First-principles data

Al3As2InN2 (P3m1, No. 156), +1% biaxial strain in the (11-20) plane; HSE; DOS within ~0.2 eV of EF: 0.051 states/eV per atom
BaBiFMg (P4/nmm, No. 129); PET-MAD-S 1.6 (machine-learned potential); mean atomic volume: 27 Å³ per atom
O6V2Zn (Amm2, No. 38), at 4 GPa; HSE; calculated band gap: 3.3 eV [observed: O6V2Zn (C2/m) at ambient pressure: band gap = 2.09 eV (powder, diffuse reflectance)]
AgBSe2 (I-42d, No. 122); PET-OMAD-S (machine-learned potential); formation energy: -0.1 eV atom⁻¹
C3Ge3Si2 (Pmm2, No. 25); HSE; calculated band gap: 0.0 eV
AsBr5ClCs2Na (I4mm, No. 107); GGA-PBEsol (remark: doubtful); direction-averaged hole mass mh (harmonic mean): 1.756 m0
Rb2SnBrI3 (Immm), on the lattice of Cs2SnBrI3; DD-r2SCANH+SOC; calculated band gap: 1.6 eV
ordered WSi0.5Ge0.5 (Pmmm, No. 47); GGA-PBEsol; mean atomic volume: 15 Å³ per atom
NNiSiY (P4/nmm, No. 129), on the lattice of LaNiSiN; LDA; DOS within ~0.2 eV of EF: 0.427 states/eV per atom
Ca2SnSe2S2 (Pbam); r²SCAN; formation energy: -1.6 eV atom⁻¹
AgAu4Sn3 (Pmm2, No. 25); PBEsol+D3(BJ); calculated band gap: 0.0 eV
CsI6V (C2/m, No. 12); N12-SX; magnetic moment: 0.0 μ_B/atom
AgHfInPd (F-43m, No. 216); PET-OMAD-S (machine-learned potential); lowest ω_opt(Γ) (< 0 if imaginary): 100.2 1/cm
AgCaNaS4Sn (I-4, No. 82); r²SCAN (remark: without LO-TO splitting); top zone-centre optical mode: 337 1/cm
Ge2LuO7Sc (C2, No. 5); GGA-PBEsol (remark: without LO-TO splitting); top zone-centre optical mode: 910 1/cm
Co3Ni (Pm-3m, No. 221); r²SCAN; formation energy: 0.0 eV atom⁻¹
CaOSrTe (P63mc, No. 186); GGA-PBEsol; mean atomic volume: 27 Å³ per atom
Ge2O6Zr (P-31m, No. 162); r²SCAN; lowest ω_opt(Γ) (< 0 if imaginary): 181.8 1/cm; average high-frequency dielectric constant: 4.276; mean long-wavelength refractive index: 2.068; optical anisotropy Δn (ne − no): 0.004
CuNiP2 (P-3m1, No. 164); r²SCAN; DOS within ~0.2 eV of EF: 0.307 states/eV per atom; average Fermi velocity: 6.986 10⁵ m/s
CGe2Pb2Sn (I-4m2, No. 119), +5.4% shear strain between [001] and [110]; GGA-PBEsol (remark: without LO-TO splitting); top zone-centre optical mode: 408 1/cm
BrHLu (R-3m, No. 166); r2SCAN+D3(BJ); DOS within ~0.2 eV of EF: 0.120 states/eV per atom
LaYAl2 (P4/mmm); LDA (VWN); calculated band gap: 0.0 eV
RuIr (P4/nmm); HSEsol; calculated band gap: 0.0 eV
Cd2CsKPo2S (Cm, No. 8), +2.4% biaxial strain in the (001) plane; HSE; calculated band gap: 1.7 eV
AgAlSe2 (R-3m); DD-r2SCANH; calculated minimum vertical band gap: 2.459 eV [observed: AgAlSe2 (I-42d): band gap = 2.7 eV (powder, diffuse reflectance)]
B2CoMo2 (Immm, No. 71), +1% biaxial strain in the (001) plane, other dimensions held; GGA-PBEsol; lowest ω_opt(Γ) (< 0 if imaginary): 214.6 1/cm
Sb2Sc3Se (Immm, No. 71), -2.4% uniaxial strain along [100]; r²SCAN; DOS within ~0.2 eV of EF: 0.362 states/eV per atom; total energy per atom referenced to zero strain: 4.262 meV per atom; σ (uniaxial, tension positive): -2.440 GPa
Co3Ti (R-3m, No. 166); PBEsol+SOC; DOS within ~0.4 eV of EF: 1.240 states/eV per atom; largest atomic spin magnetic moment: 1.038 μB; maximum absolute local orbital moment: 0.056 μB
Mo2Cr3Fe (R-3m); PET-OMat-S (machine-learned potential); formation energy: 0.1 eV atom⁻¹
Br4Cl2TeTl2 (I4/m, No. 87); LDA; calculated minimum vertical band gap: 2.167 eV
PbSe3Te2Zn4 (Cm, No. 8); PET-MAD-S 1.6 (machine-learned potential); mean atomic volume: 27 Å³ per atom
Al3Au4 (I4/mmm, No. 139), +5.4% shear strain between [110] and [001]; HSE; calculated band gap: 0.0 eV